According to DFT-PBEsol, ScBN$_2$ (P3m1, #156) has a mean atomic volume of 10.0 Å³/atom.
Experimentally, NiLaO3 (R-3c) has a volume of 11.25 Å³/atom (diffraction). At the PET-OMat-S (machine-learned potential) level, NiLaO$_3$ (Pm$\bar{3}$m, #221) shows a mean atomic volume of 11.5 Å³/atom.
According to DFT-PBEsol, Al$_9$Cu$_2$Ni$_2$Ti$_2$ (P3m1, #156) has a mean atomic volume of 15.3 Å³/atom.
Experimentally, BAs (F-43m) at ambient pressure has a volume of 13.63 Å³/atom (diffraction). At the PET-MAD-S 1.6 (machine-learned potential) level, cubic BAs (F-43m) (at 3 GPa) shows a mean atomic volume of 13.4 Å³/atom.
According to DFT-PBEsol, SnSi$_2$ (I4/mmm, #139) (-1.5% isotropic strain within the (110) plane) has a mean atomic volume of 18.3 Å³/atom.
At the DFT-PBEsol level, AlPtWTi (P4mm, #99) shows a mean atomic volume of 15.0 Å³/atom.
According to EAM (force field), NiPdCoFe (Pmmm, #47) has a mean atomic volume of 12.3 Å³/atom.
At the DFT-PBE level, LiTaS$_2$ (P6$_3$/mmc, #194) shows a mean atomic volume of 18.8 Å³/atom.